Computed values

- WMoS3Se (P3m1): GW (G₀W₀@LDA) (remark: doubtful) calculated direct gap E$_g$,dir 2.085 eV
- Sb$_4$S$_4$BrI$_3$ (Pm, monoclinic), -0.5% uniaxial strain along [001]: HSE06@PBE calculated direct gap E$_g$,dir 2.160 eV
- RbNaCO3 (P3m1), -0.5% uniaxial strain along [0001]: HSE06@PBE calculated direct gap E$_g$,dir 4.740 eV
- rutile germanium oxide (P4$_2$/mnm, tetragonal), +1% biaxial strain in the (001) plane: GW (G₀W₀@PBEsol) calculated direct gap E$_g$,dir 3.538 eV; vs lab value: unstrained GeO2 (rutile, P42/mnm): band gap = 4.68 eV
- AlGaO$_3$ (R3c, rhombohedral), -0.5% uniaxial strain along [1-100]: PBEsol calculated direct gap E$_g$,dir 4.006 eV; vs lab value: AlGaO3 (alloy, R-3c): band gap = 6.45 eV (film, XPS energy-loss onset)
- InAl2N3 (Cmc21), +2% biaxial strain in the (001) plane, other dimensions held: PBE0@PBE calculated direct gap E$_g$,dir 3.798 eV
- Al$_4$GaInN$_6$ (Cm, monoclinic): PBEsol calculated direct gap E$_g$,dir 2.372 eV
- TiHfPb$_2$O$_6$ (P4mm, tetragonal): PBEsol calculated direct gap E$_g$,dir 2.756 eV
- ZnLiF$_3$ (Cmcm, orthorhombic), at 16 GPa: PBE0@PBE calculated direct gap E$_g$,dir 8.525 eV
- Al$_2$PAs (R3m, rhombohedral), +3% biaxial strain in the (0001) plane: HSE06@PBE calculated direct gap E$_g$,dir 2.385 eV
- GaAlN2 (P3m1), -2% biaxial strain in the (0001) plane: GW (G₀W₀@PBE) calculated direct gap E$_g$,dir 4.383 eV
- HfSSe (P3m1), -1.5% biaxial strain in the (0001) plane: GW (G₀W₀@LDA) calculated direct gap E$_g$,dir 1.972 eV